First-principles data

1. ScIn6GaN8 (#156): HSE06 mean electron effective mass 0.14 m_e
2. Pt2AgCu2 (#107), with the lattice vectors of Co2AgCu2: r2SCAN density of states within about 0.2 eV of the Fermi level 0.581 states/eV per atom
3. BaLaFe4O7 (#82): HSE06 largest spin moment on one atom 3.774 μB
4. LaCu2BiS4 (#10): MACE-MPA-0 (machine-learned potential) lowest optical phonon at the zone centre (negative if imaginary) -62.65 cm⁻¹
5. phi-AgIn2 (#140), -1.5% uniaxial strain parallel to [001]: r²SCAN+SOC volume 22.3 Å³/atom; vs experimental value: unstrained AgIn2 (I4/mcm): volume 22.17 Å³/atom (diffraction)
6. ScPd2Sb (#225): RPA@r²SCAN formation energy -0.90 eV/atom
7. Li2CaNb2O7 (#139): r2SCAN density 4.201 g/cm³, mean distance to the nearest neighbour 2.021 Å, lattice constant a 3.931 Å, lattice constant c 18.00 Å, mean distance from the Ca site to its 12 nearest neighbours 2.719 Å
8. SC16 GaAs (Pa-3): mBJ (remark: doubtful: the gap is so narrow that the bands may be crossed or inverted) calculated band gap 0.11 eV; vs experimental value: GaAs (cubic, F-43m): band gap 1.42 eV (direct)